First-principles data

crystal  space group  system  theory  remark  result  experiment
Cd2ZnTe3  P3m1  neutral Te vacancy (site 4 of 6), 36-atom cell  PBE  -  calculated width of the largest electronic gap close to EF 0.730 eV; calculated HOMO-LUMO energy gap ΔEHL 0.730 eV  -
V2MgO6  C2/m, no. 12  neutral O vacancy (Vac_O) (3-fold site), calculated in a cell of 27 atoms  PBE  -  calculated width of the largest electronic gap close to EF 2.192 eV; calculated HOMO-LUMO energy gap ΔEHL 0.059 eV  -
In2Sc3YN6  Pmm2, no. 25  neutral N interstitial (N_i), calculated in a cell of 24 atoms  PBE  -  calculated width of the largest electronic gap close to EF 0.512 eV; calculated HOMO-LUMO energy gap ΔEHL 0.000 eV  -
Zn2MgTe3  P-4m2, no. 115  -  HSE06  -  calculated width of the largest electronic gap close to EF 2.441 eV; calculated HOMO-LUMO energy gap ΔEHL 2.441 eV  -
SiC  I-4m2  neutral C vacancy, under -1.2% of biaxial strain in the (001) plane, 32-atom cell  PBE  -  calculated width of the largest electronic gap close to EF 0.514 eV; calculated HOMO-LUMO energy gap ΔEHL 0.068 eV  undoped SiC (α, P63mc): band gap 3.1 eV (0 K)
Au2LiNaI2Br4  P1, no. 1  Se replacing I (Se_I) (next to 2 Au and 1 Li), doped with 16.7% selenium  LDA  -  calculated width of the largest electronic gap close to EF 1.285 eV; calculated HOMO-LUMO energy gap ΔEHL 0.000 eV  -
SbSI  Pnma, no. 62  Te replacing I (Te_I), 1-in-8 replacement  HSE06  -  calculated width of the largest electronic gap close to EF 0.964 eV; calculated HOMO-LUMO energy gap ΔEHL 0.636 eV; net magnetic moment of the simulation cell (spin only) 1 Bohr magnetons; maximum spin magnetic moment on a single atom 0.452 Bohr magnetons  undoped SbSI (Pnma): band gap 1.88 eV
Sn2ZrBa3O9  P4/mmm, no. 123  K replacing Ba (K_Ba) (site 1 of 2), 1-in-6 replacement  PBEsol  -  calculated width of the largest electronic gap close to EF 1.464 eV; calculated HOMO-LUMO energy gap ΔEHL 0.000 eV  -
ordered Sc0.75Al0.25N  R-3m, no. 166  S replacing N (S_N) (next to 6 Sc), doped with 25% sulfur  PBE  -  calculated width of the largest electronic gap close to EF 0.294 eV; calculated HOMO-LUMO energy gap ΔEHL 0.000 eV  -
monoclinic La2SiO5  -  Ge replacing Si (Ge_Si), 1-in-4 replacement  PBEsol  -  calculated width of the largest electronic gap close to EF 4.443 eV; calculated HOMO-LUMO energy gap ΔEHL 4.443 eV  La2SiO5 (P21/c): optical gap 4.94 eV (undoped, indirect Tauc plot, diffuse reflectance)
rhombohedral NbNaO3  R3c, no. 161  -  optB86b-vdW  -  calculated width of the largest electronic gap close to EF 2.720 eV; calculated HOMO-LUMO energy gap ΔEHL 2.720 eV  NbNaO3 (Pbcm): optical gap 3.5 eV (at an unstated temperature, by electron energy-loss spectroscopy, on a polycrystal)
LuBiAl2O6  R3  -  LDA  -  calculated width of the largest electronic gap close to EF 2.931 eV; calculated HOMO-LUMO energy gap ΔEHL 2.931 eV  -
ordered In0.4Ga0.6N  R3m, no. 160  Sn replacing In (Sn_In) (site 1 of 2), doped with 12.5% tin  PBE+D3(BJ)  -  calculated width of the largest electronic gap close to EF 0.313 eV; calculated HOMO-LUMO energy gap ΔEHL 0.000 eV  In0.4Ga0.6N (alloy, P63mc): band gap 2.05 eV (film, optical transmission)
wurtzite CdO  P63mc  neutral Cd vacancy, 36-atom cell  HSE06  -  calculated width of the largest electronic gap close to EF 0.535 eV; calculated HOMO-LUMO energy gap ΔEHL 0.165 eV; net magnetic moment of the simulation cell (spin only) 2 Bohr magnetons; maximum spin magnetic moment on a single atom 0.449 Bohr magnetons  CdO (Fm-3m): optical gap 2.3 eV (undoped)
AlGaPSb  R3m, no. 160  neutral Ga-on-Al antisite defect (Ga_Al), calculated in a cell of 28 atoms  PBE0@PBE  -  calculated width of the largest electronic gap close to EF 1.339 eV; calculated HOMO-LUMO energy gap ΔEHL 1.339 eV  -
TaYO4  I-4m2, no. 119  neutral O vacancy (V_O) (next to 2 Ta), calculated in a cell of 30 atoms  revTPSS  -  calculated width of the largest electronic gap close to EF 2.799 eV; calculated HOMO-LUMO energy gap ΔEHL 0.000 eV  undoped TaYO4 (phase not stated): optical gap 5.2 eV (luminescence excitation spectrum)
BiSb3SeTe5  Cm  neutral Se-on-Te antisite (site 2 of 5), 30-atom cell  r2SCAN0  -  calculated width of the largest electronic gap close to EF 0.981 eV; calculated HOMO-LUMO energy gap ΔEHL 0.981 eV  -
zinc blende InP  -  -  PBE  -  calculated width of the largest electronic gap close to EF 0.669 eV; calculated HOMO-LUMO energy gap ΔEHL 0.669 eV  band gap 1.35 eV (300 K)
GaAs  P3m1, no. 156  -  HSE03  -  calculated width of the largest electronic gap close to EF 0.855 eV; calculated HOMO-LUMO energy gap ΔEHL 0.855 eV  GaAs (F-43m): band gap 1.4 eV (300 K)
ordered Cd0.5Zn0.5S  P3m1, no. 156  -  HSE06@PBE  -  calculated width of the largest electronic gap close to EF 2.443 eV; calculated HOMO-LUMO energy gap ΔEHL 2.443 eV  -
cubic potassium hexafluorobismuthate(V) (KBiF₆)  Ia-3  rubidium-for-potassium substitution, 1 in 4  PBE0@PBE  doubtful  calculated width of the largest electronic gap close to EF 5.799 eV  -
Ge2Sn3SiN8  Pm, no. 6  -  PBE  -  calculated width of the largest electronic gap close to EF 0.827 eV; calculated HOMO-LUMO energy gap ΔEHL 0.827 eV  -
Ge2As2Te5  P-3m1, no. 164  Ga replacing Ge (Ga_Ge), 1-in-8 replacement  PBEsol  -  calculated width of the largest electronic gap close to EF 0.208 eV; calculated HOMO-LUMO energy gap ΔEHL 0.000 eV  -
GeBiSbTe4  -  neutral Te vacancy (V_Te) (next to 3 Bi and 3 Ge) in a sheet, calculated in a cell of 28 atoms  PBE0@PBE  doubtful: the step to a band edge, which was taken from another method's bands, may not hold here  calculated width of the largest electronic gap close to EF 1.052 eV; calculated HOMO-LUMO energy gap ΔEHL 1.052 eV  -